- ZnSiO3 (R32): MACE-MPA-0 (machine-learned potential) (remark: without LO-TO splitting) ω_max(Γ) 784 cm^-1
- CrBi2SnO6 (R3): SevenNet-0 (machine-learned potential) mean atomic volume 14.0 Å^3/atom
- Pt2GeSi (P21/m), +1% biaxial strain in the (001) plane: GGA-PBEsol a 5.708 Å, unit cell dimension b 3.673 Å, cell parameter along the c axis 5.972 Å, ρ 13.02 g/cc, nearest-neighbor distance averaged over all atoms 2.442 Å, minimum distance from Pt to its nearest neighbors 2.406 Å
- P1 Y1 (F-43m, no. 216): GGA-PBE formation energy from the elements -1.12 eV per atom [lab value: P1 Y1 (NaCl type, Fm-3m): formation enthalpy -73.7 kcal/mol]
- In1 O4 Sb3 Se2 (Amm2, no. 38): GGA-PBEsol density of states within about 0.2 eV of the Fermi energy 0.086 states/eV per atom
- BaSbCl (Cc), +1.5% uniaxial strain along [010], other dimensions held: SevenNet-0+D3(BJ) (machine-learned potential) (remark: doubtful: it relaxed to a cell whose proportions differ from the given one's by over 8%; without LO-TO splitting) ω_max(Γ) 172 cm^-1
- Ge1 Pt1 Ru1 Si1 (P2_1, no. 4), ε_biax = -2.25% in the (010) plane, all other strains zero: GGA-PBE nearest-neighbor distance averaged over all atoms 2.496 Å, minimum distance from Pt to its nearest neighbors 2.483 Å, maximum distance from Pt to its first-shell neighbors 3.014 Å
- GeZrTi2O8 (Imm2): LAK directionally averaged hole effective mass (harmonic mean) 1.989 mₑ
- MoPt5 (Cm): PET-OMat-S (machine-learned potential) formation energy from the elements -0.17 eV per atom
- Sn2GeSi (Pmm2): MACE-MPA-0 (machine-learned potential) formation energy from the elements 0.12 eV per atom
- Cr1 Cu1 K4 S4 (I222, no. 23): DFT-LDA formation energy from the elements -1.01 eV per atom
- open-framework Si (Si24): GGA-PBE mean atomic volume 22.1 Å^3/atom [lab value: Si (Fd-3m): volume 20.02 Å³/atom (diffraction)]
- Pt2 Te6 V1, 2D sheet: GGA-PBEsol theoretical electronic band gap 0.00 eV
- fcc Ca: GGA-PBE mean atomic volume 42.2 Å^3/atom [lab value: volume 43.34 Å³/atom (diffraction)]
- h-ScN: TPSS mean atomic volume 13.6 Å^3/atom [lab value: ScN (Fm-3m): volume 10.94 Å³/atom (diffraction)]
- Pd3Cd3As2 (Pm): PET-OMAD-S (machine-learned potential) (remark: doubtful: it relaxed to a cell whose proportions differ from the given one's by over 8%; without LO-TO splitting) ω_max(Γ) 237 cm^-1